Computed values

Crystal  Space group  System  Functional  Remark  Calculated band-gap energy [eV]  experimental value
Fe3Sn(111) surface  Pm-3m  4.3 Å film  TM  -  0.00  -
Mn2ZnO6(10-11) surface  P-31m  11.9 Å film  PBEsol+DMFT  -  0.00  -
Co5PdNi6  Cmmm  -  HSE06  -  0.00  -
CoAg7  Fmmm  -  HSE12s  -  0.00  -
CaYIr(110) surface  F-43m  16.6 Å film  PBEsol  -  0.00  -
YNiCu  -  (110) film, about 9 Å thick (on the ordered crystal's own axes)  PBEsol  -  0.00  -
NbVB2  Pm  -  r2SCAN  -  0.00  -
HfZr3Ru4Co16  P-43m  -  PBEsol+DMFT  -  0.00  -
Zn2ZrGe2  Cmcm  -  BLYP  -  0.00  -
Ba3SrRh4Co4Sn8  I4mm  -  HSE06  -  0.00  -
TaAsTe  Immm  -  HSE06  -  0.00  -
ZrTiN(010) surface  C2/m  4.7 Å film  HSE06  -  0.00  -
BaGeAs  -  (11-20)-cut slab, about 9 Å thick  HSE06  -  0.00  -
CaWF6(110) surface  Fm-3m  8.9 Å film  r2SCAN  doubtful: the gap is so narrow that the bands may be crossed or inverted  0.02  -
Cr4GeC2As  P-6m2  -  HSE06  -  0.00  -
Sc2NbB6  P6/mmm  -  rSCAN  -  0.00  -
WMoSSe3  P2/m  atomically thin sheet, 2 layers  HISS  -  1.96  -
Zr2Ti3C5  Immm  -  PBEsol  -  0.00  -
Sc6BiSe3  P21/m  -  HSE12s  -  0.00  -
RuIrCu(101) surface  P4/nmm  10.4 Å film  HISS  -  0.00  -
TaIr5(010) surface  Cmmm  11.6 Å film  vdW-DF2  -  0.00  -
Sr2O5I(001) surface  C2  16.9 Å film  vdW-DF2  -  0.00  -
Rh2Au3Zn4(10-10) surface  P-3m1  14.8 Å film  HSE06  -  0.00  -
GaAl4As2Sb3  I-4m2  (100) surface, 8.4 Å film  LDA  -  0.69  -
Pt5Au4  I4/mmm  (110) surface, 12.0 Å film  r2SCAN+SOC  -  0.00  -
RbMgSb  P4/nmm  -  r2SCAN  -  1.51  -
ScAgTe2  P-3m1  -  HSE06  -  0.91  -
CoPd2  I4/mmm  -  PBEsol+DMFT  -  0.00  -
MgZr2Rh(110) surface  P4mm  6.8 Å film  HSE06  -  0.00  -
SnSi3CGe3(11-20) surface  R3m  7.6 Å film  HSE06  -  0.31  -
Mg6AuZn(100) surface  I4/mmm  4.6 Å film  HSE06  -  0.00  -
SrO(10-11) surface  P63/mmc  14.9 Å film  r2SCAN  -  2.20  bulk SrO (Fm-3m): band gap 5.7 eV